Computed values

We ran GGA-PBE on Bi$_4$Cd$_3$MgBa$_2$ (P$\bar{4}$m2) and found that its V/N is 33 Å³ per atom.
We ran GGA-PBE on SrCO3 (R32) and found that its V/N is 15 Å³ per atom. When SrCO3 (Pnma) is measured, the volume is 12.95 Å³/atom (diffraction).
When Y2ZnTlBi (R3m) is calculated with r2SCAN meta-GGA, the V/N is 27 Å³ per atom.
When SnCrCs$_2$Cl$_6$ (I4/mmm) is calculated with HSE06 hybrid DFT, the V/N is 31 Å³ per atom.
When AlMo$_3$Y$_2$ (P6$_3$/mmc) is calculated with GGA-PBE, the V/N is 20 Å³ per atom.
We ran r2SCAN meta-GGA on CdHgSe$_2$ (P3$_2$21) and found that its V/N is 27 Å³ per atom.
We ran r2SCAN meta-GGA on YLiSeS (P2$_1$2$_1$2$_1$) and found that its V/N is 23 Å³ per atom.
When LaI3 (Cmcm) is calculated with r²SCAN+rVV10, the V/N is 39 Å³ per atom.
We ran r2SCAN meta-GGA on CsRbPtHg (F-43m) and found that its V/N is 35 Å³ per atom.
We ran r²SCAN+U on Ti$_4$FeMgO$_{10}$ (Amm2) and found that its V/N is 12 Å³ per atom.
We ran r²SCAN+U on VBeF$_4$ (Cmcm) and found that its V/N is 11 Å³ per atom.
We ran r²SCAN+rVV10 on TaON (Pca2$_1$) and found that its V/N is 10 Å³ per atom. In the lab, TaON (P21/c) shows a volume of 10.76 Å³/atom (diffraction).
We ran r2SCAN meta-GGA on HgTl$_4$Te$_3$ (I4/mcm) and found that its V/N is 32 Å³ per atom.
We ran GGA-PBE on CsB$_2$F$_7$ (Fdd2) and found that its V/N is 22 Å³ per atom.
We ran r²SCAN+rVV10 on TaTlKrCl$_6$ (F$\bar{4}$3m) and found that its V/N is 28 Å³ per atom.
We ran rev-vdW-DF2 on LaYTe3 (R3m) and found that its V/N is 37 Å³ per atom.